monoclinic AlNbO4 in C2/m
functional: HSE06
calculated least direct gap: 5.37 eV
calculated band gap with spin-orbit coupling: 5.12 eV

Fe3Zn5 in No. 65
functional: r2SCAN
bulk modulus: 126 GPa

Ag2I3Br in P21/m, (10-1) surface
functional: r2SCAN+rVV10
ionization energy: 5.91 eV

Mn2Rh in I4/mmm
functional: r2SCAN
energy of formation: -0.40 eV/atom

Y3CoO6 in Cmc21
functional: HSE06
remark: the magnetic order is undecided
net moment: 0.40 μB/atom

Cr2S4Ti in No. 12
functional: PBEsol+DMFT at 600 K with a fixed double counting
magnetic ions' share of the states at the poorer edge of the gap by DMFT, taken as 0 if there is no gap or a wide band sets it: 0.00 %

protoenstatite (MgO3Si)
functional: diffusion Monte Carlo on cohesion (with LDA's fixed nodes)
cohesive energy by diffusion Monte Carlo: 6.07 eV per atom

ZnSnAsP in I212121
functional: HSE06
energy of formation: -0.25 eV/atom

KGe2N3 in Cmc21
functional: HSE06
calculated band gap: 3.29 eV

C4RuSc3 in No. 71
functional: r2SCAN
shear modulus: 120 GPa
Young's modulus: 299 GPa

Ge2Mo in No. 62
functional: r2SCAN
density: 8.50 g/cm³
energy above competing phases: -75 meV/atom
cohesive energy: 4.61 eV/atom
states at Fermi level: 0.10 per eV per atom
lab value: Ge2Mo (β, MoSi2 type, I4/mmm): density 8.91 g/cm³ (X-ray)

CuGdO2(01-12) surface in No. 166
functional: r2SCAN
surface energy: 0.74 J/m2

kagome Fe3Sn2 in No. 166
functional: r2SCAN+DMFT at 600 K with a fixed double counting
magnetic ions' share of the states at the poorer edge of the gap by DMFT, taken as 0 if there is no gap or a wide band sets it: 0.00 %
mean lasting moment of the Fe atoms by DMFT: 1.64 μB

InGeSe3 in R-3
functional: r2SCAN+rVV10
bulk modulus: 33 GPa

F5Li2Mn in No. 15
functional: r2SCAN+U
bulk modulus: 57 GPa

Al3Mn4V2(0001) surface in No. 164
functional: r2SCAN
work function: 4.46 eV

C2TaZr2 in No. 15
functional: r2SCAN
net moment: 0.00 μB/atom

GeNSc2 in No. 194
functional: r2SCAN+rVV10
volume: 15.2 Å³/atom

FeNiO5P in No. 62
functional: r2SCAN
largest altermagnetic splitting: 0.15 eV
mean altermagnetic splitting: 0.019 eV
lead of the best altermagnetic order over the best other: 10.6 meV per magnetic atom

O9Ru3Sr in No. 11, double counting: following, kelvin: 600
functional: r2SCAN+DMFT at 600 K
magnetic ions' share of the states at the poorer edge of the gap by DMFT, taken as 0 if there is no gap or a wide band sets it: 0.00 %

Rb3STe2 in No. 189
functional: HSE06
calculated least direct gap: 1.74 eV

Mn2Si in No. 139
functional: OFR2
net moment: 0.00 μB/atom

Ca5Y3S8 in R-3m
functional: r2SCAN+rVV10
net moment: 0.00 μB/atom

InKSe2(1 1 0) surface in No. 140
functional: r2SCAN
surface energy: 0.23 J/m2

Au3K2P2Rb(0001) surface in No. 166
functional: r2SCAN+rVV10
ionization energy: 2.31 eV

NiO6TeTi in No. 146
functional: r2SCAN+U
density: 5.44 g/cm³
energy above competing phases: 72 meV/atom

AlCuTa in No. 38
functional: r2SCAN
net moment: 0.00 μB/atom

Th3P4-type As4Th3
functional: r2SCAN
energy of formation: -1.55 eV/atom

GdNiSi2(1 0 0) surface in No. 63
functional: r2SCAN
work function: 4.20 eV

GeInTe3 in No. 162
functional: AMSET (on r2SCAN's bands)
mobility of electrons in the cell: 86.9 cm²/(V s)
mobility of holes in the cell: 199.2 cm²/(V s)

YSbS4 in P-1
functional: r2SCAN+rVV10
bulk modulus: 21 GPa

rhombohedral SbI3 in R-3
functional: r2SCAN+rVV10
energy of formation: -0.37 eV/atom
lab value: formation enthalpy -100 kJ/mol (at 298 K)